DFT results

Q: What does r2SCAN+U give for LT-LiCoO2?
A: The K_0 is 176 GPa.
As measured, LiCoO2 (R-3m) has a bulk modulus of 149 GPa (powder, high-pressure X-ray diffraction).

Q: What does r2SCAN+U give for CoMnF4 [#10]?
A: The largest local moment is 4.25 Bohr magnetons, the magnetisation μ_0M is 0.79 T and the FM stabilisation energy against the most favourable competing order is -16 meV per magnetic atom.

Q: What does HSE06+D3 give for orthorhombic SiS2 [Ibam]?
A: The enthalpy of formation is -0.74 eV atom⁻¹.
Experimentally, SiS2 (Ibam) has a formation enthalpy of -250.6 kJ/mol (298 K).

Task: estimate the r2SCAN result for TaCuAlH [#129].
Answer: volume per atom 11.4 Å³ per atom